Co3PdB2 [Fmm2], +3% uniaxial strain along [001], other dimensions held | RPBE | density of states within about 0.2 eV of the Fermi energy: 1.188 states/eV per atom | spin polarization ratio near the Fermi energy: -61.29 % | largest local spin magnetic moment μ_spin: 1.181 μ_B
SnCdSeTe, nanosheet, lattice parameters set to SnGeSeTe values | DFT-PBE (remark: doubtful) | work function Φ: 3.82 eV
tetragonal iron disilicide, uniaxial strain ε = -1.5% along [100] | LAK | density of states within about 0.2 eV of the Fermi energy: 0.304 states/eV per atom | average Fermi velocity: 2.804 10⁵ m/s | E_strained − E_unstrained: 3.383 meV per atom | uniaxial stress (+ tensile, − compressive): -5.755 GPa
CoAg [Pm-3m] | WC | density of states within about 0.2 eV of the Fermi energy: 1.265 states/eV per atom | average Fermi velocity: 3.048 10⁵ m/s | spin polarization ratio near the Fermi energy: -73.42 % | largest local spin magnetic moment μ_spin: 1.765 μ_B
PbHg5S6 (lead mercury sulfide) [Pm] | DFT-PBE | enthalpy of formation: -0.18 eV atom⁻¹
LaPd2Ge2 (lanthanum palladium germanide) [I4/mmm], uniaxial strain ε = -4.5% along [001] | optB88-vdW | average volume per atom: 20.1 Å3/atom
perovskite yttrium orthochromite | WC (remark: not the ground state) | largest local spin magnetic moment μ_spin: 2.678 μ_B; vs experimental value: ordered moment 2.45 μB (for Cr, at 12 K, by neutron diffraction, on a powder)
BaSnN2C2S2Cl2 [Pm], +1.6% isotropic strain within the (001) plane | DFT-PBEsol | E_strained − E_unstrained: 1.274 meV per atom | mean biaxial stress (tension positive): 0.658 GPa